{"compound": "Mg5ZnSSe5", "space_group": "R3", "method": "B3LYP", "theoretical smallest direct gap [eV]": 3.921}
{"compound": "In6GaAs7", "space_group": "R3", "method": "evGW0@r2SCAN", "theoretical smallest direct gap [eV]": 0.402}
{"compound": "C2H6Cd", "space_group": "P21/c", "system": "at 6 gigapascals", "method": "SCAN0", "theoretical smallest direct gap [eV]": 5.922}
{"compound": "CsY5S8", "space_group": "C2/m", "system": "-1.2% biaxial strain in the (001) plane", "method": "HSE06", "theoretical smallest direct gap [eV]": 3.212}
{"compound": "HgZnSSe", "space_group": "P63mc", "method": "MGGAC", "theoretical smallest direct gap [eV]": 1.321}
{"compound": "Ag2MgSiO4", "space_group": "I-4", "system": "at 2 gigapascals", "method": "WC", "theoretical smallest direct gap [eV]": 1.019}
{"compound": "C14H12O8S4", "space_group": "P-1", "system": "+2.4% [100] uniaxial strain", "method": "HSE06+D3(BJ)", "theoretical smallest direct gap [eV]": 1.670, "hole mass (harmonic mean over directions) [m_e]": 2.206}
{"compound": "InGaAl5Sb7", "space_group": "R3m", "method": "DD-r2SCANH", "theoretical smallest direct gap [eV]": 1.087}
{"compound": "Al2InGa5As7Sb", "space_group": "Pm", "system": "+0.5% [001] uniaxial strain", "method": "HSE06", "remark": "doubtful: the result may owe much to the strain of another method's geometry", "theoretical smallest direct gap [eV]": 0.362}
{"compound": "CsLi3Ta4O12", "space_group": "Im-3", "method": "HSE06", "theoretical smallest direct gap [eV]": 3.834, "median energy of the optical transitions [eV]": 7.866}
{"compound": "GaAl5P4As2", "space_group": "Cm", "system": "-2% biaxial strain in the (001) plane", "method": "GGA-PBEsol", "theoretical smallest direct gap [eV]": 1.508}
{"compound": "Ta2O5", "space_group": "P-1", "method": "QSGW", "theoretical smallest direct gap [eV]": 6.547, "measured": "Ta2O5 (Amm2): band gap = 4.0 eV (powder, diffuse reflectance)"}
{"compound": "C2HgN2Se2", "space_group": "C2/m", "method": "HSE06+D3", "theoretical smallest direct gap [eV]": 3.138, "hole mass (harmonic mean over directions) [m_e]": 1.122}
{"compound": "C2H4N2O2", "space_group": "P21/c", "system": "at 1.5 gigapascals", "method": "LDA", "theoretical smallest direct gap [eV]": 3.545}
{"compound": "SnCl3Br", "space_group": "Pmn21", "method": "TM", "theoretical smallest direct gap [eV]": 3.229}
{"compound": "CdTiSeO6", "space_group": "P-31c", "method": "OFR2", "theoretical smallest direct gap [eV]": 2.086}
{"compound": "C4H7BrINS2", "space_group": "Cc", "system": "-1.5% [100] uniaxial strain", "method": "rVV10", "theoretical smallest direct gap [eV]": 2.176}
{"compound": "B2PAs", "space_group": "R3m", "system": "under biaxial strain of +2.4% in the (10-10) plane, other dimensions fixed", "method": "DD-PBE0", "theoretical smallest direct gap [eV]": 3.187}
{"compound": "Ca4As2HBr", "space_group": "R-3m", "method": "LDA", "theoretical smallest direct gap [eV]": 1.563}
{"compound": "Bi2CN2O2", "space_group": "P-3m1", "system": "(10-10)-plane biaxial strain: -2.4%", "method": "BEEF-vdW", "theoretical smallest direct gap [eV]": 2.349}
{"compound": "Ge2PbCl7F", "space_group": "Cm", "method": "HSE06", "theoretical smallest direct gap [eV]": 3.281, "hole mass (harmonic mean over directions) [m_e]": 1.909}
{"compound": "antiferroelectric PbZrO3", "method": "GW (G₀W₀@r2SCAN)", "theoretical smallest direct gap [eV]": 3.728}
{"compound": "InGa2TeSe2", "space_group": "P3m1", "system": "(0001)-plane biaxial strain: -1%", "method": "evGW@r2SCAN", "theoretical smallest direct gap [eV]": 1.555}
{"compound": "Mg2CdI6", "space_group": "C2/m", "method": "GLLB-SC", "theoretical smallest direct gap [eV]": 4.137}